First-principles data

PET-OMat-S (machine-learned potential) run on intermetallic Hf₃Co₂Cu₂Au (No. 40) finished: volume = 16.0 Å³ per atom
PBEsol run on O₆Sb₂W (No. 12) finished: volume = 13.7 Å³ per atom [lab value: O6Sb2W (P-1): volume 14.04 Å³/atom (295 K, diffraction)]